| Formula | Space group | Case | Theory | Remark | Result | experiment |
|---|---|---|---|---|---|---|
| Mo₂Se | #129 | - | r2SCAN+rVV10 | - | V/N 17.5 Å^3/atom | - |
| NaZn₂AlTe₄ | #82 | - | r2SCAN meta-GGA | - | total magnetic moment per atom 0.00 μ_B/atom | - |
| Cs3BiF6 | Fm-3m | - | HSE06 hybrid DFT | - | calculated band gap 5.76 eV | - |
| RbKCl₂F₂ | #107 | - | r2SCAN+rVV10 | - | V/N 22.6 Å^3/atom | - |
| manganic chloride | #144 | - | r2SCAN+rVV10 | - | calculated band gap 0.62 eV | - |
| beryllium monoxide | #136 | - | r2SCAN meta-GGA | - | ρ_calc 2.92 g cm⁻³; energy relative to the most stable decomposition products 15 meV atom⁻¹; E_coh 6.28 eV per atom | density = 2.69 g/cm³ (beta, tetragonal); BeO (P63mc): cohesive energy = 1172 kJ/mol (heats of formation) |
| Ge₂TeSe | #160 | - | Slack's formula on r2SCAN+rVV10's elastic constants | - | κL (Slack, 300 K) 4.3 W/(m·K) | Ge2TeSe (alloy, R3m): thermal conductivity = 1 W/(m K) (300 K, less the electrons' part) |
| LuNiIrB | P1 | - | r2SCAN meta-GGA | - | RMS Fermi velocity vF,rms 2.25 10⁵ m/s | - |
| Nb5Se4 | I4/m | - | r2SCAN+rVV10 | - | formation energy per atom -0.82 eV per atom | - |
| ReAg₃P₂ | #187 | wavelength: 633, thickness: 10 | GGA-PBEsol | - | lowest principal plasma energy 3.75 eV; reflectivity R(λ = 633 nm) 47 %; localized surface plasmon resonance quality factor −ε1/ε2 at 633 nm 0.00; lightness index L* 74; a* -4; b* value 8 | - |
| La2YFeN4 | Pmmm | - | r2SCAN meta-GGA | - | V/N 15.0 Å^3/atom | - |
| 1T-zirconium(IV) selenide | - | - | G₀W₀@r2SCAN (with r2SCAN's spin-orbit coupling added) | - | calculated minimum direct band gap (G0W0+SOC) 1.97 eV; calculated G0W0+SOC direct–fundamental gap difference 0.73 eV | - |
| BaAgSb | #194 | - | r2SCAN meta-GGA | - | V/N 31.8 Å^3/atom | volume = 30.99 Å³/atom (diffraction) |
| wurtzite MnO | P63mc | - | r2SCAN meta-GGA | - | max. atomic moment 3.88 μB; magnetic polarization J 0.00 T; min(E_non-FM) − EFM -225 meV per magnetic atom | MnO (Fm-3m): ordered moment = 4.8 μB (for Mn) |
| MgCN2 | I-42d | - | r2SCAN+rVV10 | - | ρ_calc 3.52 g cm⁻³; energy relative to the most stable decomposition products 538 meV atom⁻¹; E_coh 5.03 eV per atom | - |
| Ta2V3Ga | P63/mmc | - | r2SCAN meta-GGA | - | formation energy per atom -0.20 eV per atom | - |
| Mg₂HgGa | #225 | wavelength: 800, thickness: 10 | PBEsol, for the best-conducting or the mean polarisation | - | Epl of the lowest plasmon mode (best-conducting or average polarization) 11.10 eV | - |
| Tl₂ZnF₄ | #139 | - | r2SCAN meta-GGA | - | ρ_calc 7.79 g cm⁻³; energy relative to the most stable decomposition products -2 meV atom⁻¹; E_coh 3.53 eV per atom | - |
| BaSn₂Ge₄ | #63 | - | r2SCAN+rVV10 | - | current spin polarization (I_maj − I_min)/(I_maj + I_min) 0.0 %; RMS Fermi velocity vF,rms 7.01 10⁵ m/s; lowest plasma frequency ωp along any direction 1.62 eV; ρ × λ 25.3 10⁻¹⁶ Ω m²; ρλ along the best axis 11.4 10⁻¹⁶ Ω m²; ρλ figure of merit along the least favorable axis 97.1 10⁻¹⁶ Ω m² | - |
| Ba2Bi | I4/mmm | - | r2SCAN+rVV10 | - | max. atomic moment 0.08 μB; magnetic polarization J 0.07 T; magnitude of the spin polarisation of the Fermi-level density of states 44 % | - |
| VPd₂ | #71 | - | r2SCAN meta-GGA | - | C* (CIE L*C*h) 2; lightness index L* 83; a* -2; b* value -1; lowest principal plasma energy 3.23 eV; solar absorptance of a flat surface 37 % | - |
| Ru2MoGa | Fm-3m | - | r2SCAN meta-GGA | - | total magnetic moment per atom 0.00 μ_B/atom | - |
| silver tantalate | #167 | temperature: 300 | Boltzmann equation in PET-MAD, on a structure that the potential relaxed and DFT didn't | - | proportion of lattice thermal conductivity due to interband phonon tunnelling at 300 K (Boltzmann transport, machine-learned interatomic potential) 10 %; 4ph share of the total scattering rate of heat-carrying phonons at 300 K (phonon BTE with an ML potential) 13 %; phonon MFP at 50% of cumulative κL at 300 K from the Boltzmann transport equation with an MLIP 7.5 nm | - |
| calcium metaborate | #5 | - | r2SCAN+rVV10 | without LO-TO splitting | ω_max(Γ) 1499 cm-1 | - |